compound	space group	case	theory	remark	result	experiment
tetragonal intermetallic Ti₄AgAl₅	P4/mmm, no. 123	-	AM05	-	density of electronic states g(E) within roughly 0.2 eV on either side of the Fermi level 0.752 states/eV per atom	-
rhombohedral ordered SnS₀.₂Se₀.₄Te₀.₄	R3m, no. 160	lattice parameters set to Ge₅SSe₂Te₂ values	GGA-PBEsol	-	density of electronic states g(E) within roughly 0.2 eV on either side of the Fermi level 0.122 states/eV per atom	-
cubic intermetallic TaWMoRu	F-43m, no. 216	-	GGA-PBEsol	-	density of electronic states g(E) within roughly 0.2 eV on either side of the Fermi level 0.747 states/eV per atom; Fermi-surface average of vF 4.050 10⁵ m/s; G_VRH 121.5 GPa; aggregate Young's modulus Y (VRH) 319.8 GPa; C11 457.5 GPa; C12 205.4 GPa	-
Rh2NiZn4	I4/mmm	-	optB86b-vdW	-	density of electronic states g(E) within roughly 0.2 eV on either side of the Fermi level 0.195 states/eV per atom	-
full-Heusler Co₂FeAl	-	+0.75% strain applied along the [111] axis	HSE	-	density of electronic states g(E) within roughly 0.2 eV on either side of the Fermi level 0.487 states/eV per atom; spin polarization near EF -43.79 %; maximum spin magnetic moment on a single atom 3.182 μ_B; strain energy 0.438 meV/atom; applied uniaxial stress (σ > 0 for tension) 1.782 GPa	CoFe0.5Al0.5 (Pm-3m): ordered moment 2.68 μB (film, 10 nm, for Fe, 300 K, XMCD sum rules)
cubic intermetallic Ca₂AgCd	Fm-3m, no. 225	lattice parameters set to Ca₂AgIn values	HSE	-	density of electronic states g(E) within roughly 0.2 eV on either side of the Fermi level 0.773 states/eV per atom; Fermi-surface average of vF 6.644 10⁵ m/s	-
tetragonal intermetallic FeCu₂In₄	I4/mmm, no. 139	-	r²SCAN	not the ground state	density of electronic states g(E) within roughly 0.2 eV on either side of the Fermi level 0.315 states/eV per atom; spin polarization near EF -11.82 %; maximum spin magnetic moment on a single atom 2.266 μ_B	-
TaSi2C3	P3m1	+2% uniaxial strain along [0001], other dimensions held	HSEsol	-	density of electronic states g(E) within roughly 0.2 eV on either side of the Fermi level 0.278 states/eV per atom; strain energy 6.496 meV/atom; applied uniaxial stress (σ > 0 for tension) 8.887 GPa	-
tetragonal intermetallic Ti₄Cr	I4/m, no. 87	-	vdW-DF-C09	-	density of electronic states g(E) within roughly 0.2 eV on either side of the Fermi level 1.396 states/eV per atom	-
tetragonal intermetallic AuCuIn₄	P4/mmm, no. 123	under biaxial strain of +0.5% in the (110) plane	r²SCAN	-	density of electronic states g(E) within roughly 0.2 eV on either side of the Fermi level 0.326 states/eV per atom; strain energy 0.283 meV/atom; average in-plane normal stress (+ tensile, − compressive) 0.502 GPa	-
BaMgSn	P4/nmm	-	HSE	-	density of electronic states g(E) within roughly 0.2 eV on either side of the Fermi level 0.064 states/eV per atom	-
cubic intermetallic RhSn₂	Fm-3m, no. 225	under biaxial strain of +1% in the (001) plane	N12	-	density of electronic states g(E) within roughly 0.2 eV on either side of the Fermi level 0.392 states/eV per atom; Fermi-surface average of vF 8.258 10⁵ m/s; strain energy 1.825 meV/atom; average in-plane normal stress (+ tensile, − compressive) 1.528 GPa	-
orthorhombic gallium aluminum arsenide GaAl₂As₃	Immm, no. 71	-	M11-L	-	density of electronic states g(E) within roughly 0.2 eV on either side of the Fermi level 0.503 states/eV per atom	-
orthorhombic intermetallic MnNi₅	Cmmm, no. 65	lattice parameters set to TaNi₅ values	GGA-PBEsol	-	density of electronic states g(E) within roughly 0.2 eV on either side of the Fermi level 1.149 states/eV per atom; spin polarization near EF -35.69 %; maximum spin magnetic moment on a single atom 3.266 μ_B	-
tetragonal intermetallic Mg₅InAl	P4/mmm, no. 123	-	r²SCAN+D3(BJ)	doubtful: the k-mesh, or the interpolation on it, may be too coarse	density of electronic states g(E) within roughly 0.2 eV on either side of the Fermi level 0.306 states/eV per atom	-
orthorhombic intermetallic TiPt₂	Immm, no. 71	-	r²SCAN+SOC	-	density of electronic states g(E) within roughly 0.2 eV on either side of the Fermi level 0.573 states/eV per atom; Fermi-surface average of vF 4.315 10⁵ m/s	-